First-principles data

Formula; Space group; Case; Theory; Result; measured
orthorhombic ordered Sn0.3125Ge0.6875; Pmm2, No. 25; -; r²SCAN; "length of lattice vector a 4.210 Å; lattice constant b 16.86 Å; cell parameter along the c axis 5.971 Å"; -
trigonal Al2 C2 Nb3 Ti1; P3m1, No. 156; N on the C site (NC) (next to 6 Nb), 1 in 8; r²SCAN; "length of lattice vector a 3.079 Å; cell parameter along the c axis 13.93 Å; doped-site bond distance d_avg, averaged over the 6 nearest neighbours 2.173 Å; volume change per atom -0.360 %"; -
tetragonal Ge2 Hf3; P4/mbm, No. 127; Zr on the Hf site (ZrHf) (4-fold site), 16.7% Zr; r²SCAN; "length of lattice vector a 7.131 Å; cell parameter along the c axis 3.694 Å; doped-site bond distance d_avg, averaged over the 4 nearest neighbours 2.802 Å; volume change per atom 0.708 %"; -
trigonal ordered Si0.5Ge0.5; P-3m1, No. 164; Pb on the Ge site (PbGe) (next to 4 Si), 1 in 16; GGA-PBEsol; "length of lattice vector a 3.949 Å; cell parameter along the c axis 12.93 Å; doped-site bond distance d_avg, averaged over the 4 nearest neighbours 2.568 Å; volume change per atom 1.959 %"; -
GaF3; R-3c; Cd substituting for Ga, 1 in 8; GGA-PBE; "length of lattice vector a 5.130 Å; cell parameter along the c axis 13.59 Å; doped-site bond distance d_avg, averaged over the 6 nearest neighbours 2.145 Å; volume change per atom 2.954 %"; -
monoclinic ordered Hf0.25Ti0.75Si; Pm, No. 6; Nb on the Ti site (NbTi) (site 3 of 3), 8.33% Nb; GGA-PBEsol; "length of lattice vector a 5.042 Å; lattice constant b 3.654 Å; cell parameter along the c axis 6.569 Å; doped-site bond distance d_avg, averaged over the 7 nearest neighbours 2.642 Å; volume change per atom 0.204 %"; -
GaTe; -; sheet; GGA-PBE; "length of lattice vector a 4.127 Å; out-of-plane distance between the outermost atoms 5.026 Å"; -
monoclinic C1 Si7; Pm, No. 6; -; GGA-PBE; "length of lattice vector a 7.392 Å; lattice constant b 3.668 Å; cell parameter along the c axis 10.96 Å; volumetric mass density 2.473 g/cm³; average nearest-neighbour interatomic distance 2.168 Å; β (conventional cell) 109.5 deg"; -
trigonal Bi1 Br9 Cs3 Sb1; P3m1, No. 156; -; GGA-PBE; "length of lattice vector a 8.177 Å; cell parameter along the c axis 10.01 Å"; -
MoSiC2; R3m; Ga substituting for Si, 1 in 7; GGA-PBE; "length of lattice vector a 3.148 Å; cell parameter along the c axis 16.62 Å; doped-site bond distance d_avg, averaged over the 4 nearest neighbours 2.072 Å; volume change per atom 1.394 %"; -
tetragonal Co1 Li1 N2 Sr2; P42/mnm, No. 136; -; GGA-PBE; "length of lattice vector a 5.387 Å; cell parameter along the c axis 7.365 Å"; a = 5.424, c = 7.307 Å (single crystal, 293 K, single-crystal X-ray diffraction)
hexagonal Ag1 Ni1; P-6m2, No. 187; -; r²SCAN; "length of lattice vector a 2.703 Å; cell parameter along the c axis 4.407 Å; volumetric mass density 9.915 g/cm³; average nearest-neighbour interatomic distance 2.700 Å; shortest interatomic contact 2.700 Å"; -
orthorhombic Nb1 Si4 Ti1; F222, No. 22; -; GGA-PBEsol; "length of lattice vector a 4.782 Å; lattice constant b 8.256 Å; cell parameter along the c axis 8.566 Å; volumetric mass density 4.971 g/cm³; average nearest-neighbour interatomic distance 2.532 Å; shortest interatomic contact 2.516 Å"; -
tetragonal Na4 S4 Sn1; P-421c, No. 114; -; GGA-PBEsol; "length of lattice vector a 7.795 Å; cell parameter along the c axis 6.932 Å; volumetric mass density 2.672 g/cm³; average nearest-neighbour interatomic distance 2.576 Å; shortest interatomic contact 2.408 Å"; a = 7.837, c = 6.95 Å (tetragonal, X-ray diffraction), density 2.64 g/cm³ (tetragonal)
tetragonal ordered Ge0.5Si2.5N4; I-4, No. 82; Bi on the Si site (BiSi) (site 2 of 2), 1 in 20; r²SCAN; "length of lattice vector a 6.538 Å; cell parameter along the c axis 6.630 Å; doped-site bond distance d_avg, averaged over the 4 nearest neighbours 2.164 Å; volume change per atom 3.023 %"; -
MnP-type PtGe; Pnma, No. 62; -; GGA-PBEsol; "length of lattice vector a 5.741 Å; lattice constant b 3.696 Å; cell parameter along the c axis 6.099 Å; volumetric mass density 13.74 g/cm³; average nearest-neighbour interatomic distance 2.488 Å; mean separation ⟨d⟩ between platinum and its 10 closest neighbors 2.736 Å"; a = 5.719, b = 3.697, c = 6.084 Å (diffraction, on the paper's own axes)